{"formula": "monoclinic Cs6GaSb3", "sg": "P2_1/m", "xc": "r2SCAN+rVV10", "volume per atom [Å³ per atom]": 43.3, "expt.": "volume 44.01 Å³/atom (diffraction)"}
{"formula": "tetragonal NaSr2GdTe4", "sg": "I4/mmm", "xc": "HSE06 hybrid DFT", "volumetric mass density [g/cm3]": 5.09}
{"formula": "tetragonal CHP", "sg": "I4mm", "xc": "r2SCAN+D4", "net magnetic moment μ [μB/atom]": 0.00}
{"formula": "orthorhombic Rb5NiO2", "sg": "Immm", "xc": "r2SCAN meta-GGA", "ΔH_f [eV atom⁻¹]": -0.72}
{"formula": "triclinic BaCdSn2Se6", "sg": "P1", "xc": "r2SCAN+rVV10", "net magnetic moment μ [μB/atom]": 0.00}
{"formula": "Cs4CrP3", "sg": "I4/m", "xc": "r2SCAN+rVV10", "ΔH_f [eV atom⁻¹]": -0.47}
{"formula": "monoclinic Li4Fe5(PO4)6", "sg": "Pc", "xc": "r2SCAN+U", "volume per atom [Å³ per atom]": 11.5}
{"formula": "orthorhombic Cs2Cu4ClF11", "sg": "Pnn2", "xc": "r2SCAN meta-GGA", "largest altermagnetic band splitting [eV]": 0.11, "average altermagnetic spin splitting [eV]": 0.017, "stabilization energy of the best altermagnetic state over the best non-altermagnetic state [meV per magnetic atom]": 12.2}
{"formula": "monoclinic Mn3Fe2O8", "sg": "C2/m", "xc": "PBE+U", "net magnetic moment μ [μB/atom]": 0.00}
{"formula": "trigonal NaClF2", "sg": "P3_121", "case": "start: r²SCAN", "xc": "G₀W₀@r2SCAN", "minimum direct G0W0 band gap (r2SCAN starting point) [eV]": 7.21, "ΔE_g (direct minus fundamental, G0W0 from r²SCAN) [eV]": 0.00}
{"formula": "tetragonal PbZrF8", "sg": "P-4", "xc": "r2SCAN meta-GGA", "volumetric mass density [g/cm3]": 6.64, "cohesive energy [eV atom⁻¹]": 4.54}
{"formula": "DySCl", "sg": "P21/c", "xc": "DFT (PBE)", "volumetric mass density [g/cm3]": 5.10, "energy relative to competing phases [meV per atom]": 15}
{"formula": "rhombohedral Th2CTe2", "sg": "R-3m", "xc": "HSE06+D3", "net magnetic moment μ [μB/atom]": 0.00}
{"formula": "rhombohedral Na3Ni4F18", "sg": "R3", "xc": "r2SCAN+U", "calculated smallest direct band-gap energy E_g,dir [eV]": 0.88}
{"formula": "trigonal WMoCl6", "sg": "P312", "xc": "r2SCAN+U+rVV10", "volume per atom [Å³ per atom]": 24.2}
{"formula": "rhombohedral Ni2TiTcO6", "sg": "R-3", "xc": "r2SCAN+rVV10", "calculated E_gap [eV]": 1.83}